orthorhombic BCo2ErFe2 [Cmm2] was studied in r²SCAN, where its G equals 76 GPa and its elastic modulus equals 195 GPa. Within r²SCAN, cubic Cu3Ni [Pm-3m] is found to have a G of 58 GPa and an elastic modulus of 158 GPa. orthorhombic K2S2Te [Cmc2_1] was studied in r²SCAN+rVV10, where its G equals 13 GPa and its elastic modulus equals 33 GPa. monoclinic AuIrTe4 [P2/m] was studied in r²SCAN+rVV10, where its G equals 33 GPa and its elastic modulus equals 79 GPa. trigonal As2Mg2Sr [P-3m1] was studied in r²SCAN+rVV10, where its G equals 41 GPa and its elastic modulus equals 97 GPa. Within r²SCAN+rVV10, tetragonal CuIrS4Sn [P4_122] is found to have a G of 50 GPa and an elastic modulus of 129 GPa. orthorhombic GeMgN4Sr3 [Pnna] was studied in r²SCAN, where its G equals 44 GPa and its elastic modulus equals 113 GPa. tetragonal In2PSb [I-42d] was studied in r²SCAN+rVV10, where its G equals 28 GPa and its elastic modulus equals 71 GPa. Within r²SCAN, Ca9Ge3O2 [P-3m1] is found to have a G of 45 GPa and an elastic modulus of 105 GPa. Within r²SCAN, hexagonal Co5Ni [P-62m] is found to have a G of 88 GPa and an elastic modulus of 234 GPa. Within r²SCAN, monoclinic Cd2MoO7Se [P2_1] is found to have a G of 19 GPa and an elastic modulus of 50 GPa. Within r²SCAN, stannite Cu2FeS4Sn is found to have a G of 29 GPa and an elastic modulus of 78 GPa. Within r²SCAN, cubic ScTi2W [Fm-3m] is found to have a G of 9 GPa and an elastic modulus of 26 GPa. Within r²SCAN, trigonal Ir2O6Sr [P-31m] is found to have a G of 41 GPa and an elastic modulus of 109 GPa. monoclinic SnTe5 [P2/m] was studied in r²SCAN+U+rVV10, where its G equals 13 GPa and its elastic modulus equals 34 GPa. Within r²SCAN, Ba2Ge5Si3O18 [P-6] is found to have a G of 61 GPa and an elastic modulus of 157 GPa. 1T-RhTe2 [P-3m1] was studied in r²SCAN+D4, where its G equals 21 GPa and its elastic modulus equals 57 GPa. NbV2B6 [P6/mmm] was studied in r²SCAN, where its G equals 238 GPa and its elastic modulus equals 563 GPa. cubic MoTc [Pm-3m] was studied in r²SCAN, where its G equals 108 GPa and its elastic modulus equals 290 GPa. Within r²SCAN, monoclinic B2S6Sr3 [C2/c] is found to have a G of 22 GPa and an elastic modulus of 56 GPa. Within r²SCAN, monoclinic CdCu2SSe3Si [Cm] is found to have a G of 27 GPa and an elastic modulus of 72 GPa. Within r²SCAN, B2Mo5Si (T2) is found to have a G of 156 GPa and an elastic modulus of 395 GPa. When it is measured, the shear modulus is 151 GPa (single crystal, isotropic average of single-crystal elastic constants) and the Young's modulus is 383 GPa (single crystal, isotropic average of single-crystal elastic constants). CuZr2S4 [Fd-3m] was studied in r²SCAN+rVV10, where its G equals 33 GPa and its elastic modulus equals 90 GPa. orthorhombic BiIn4P3 [Amm2] was studied in r²SCAN+rVV10, where its G equals 26 GPa and its elastic modulus equals 68 GPa.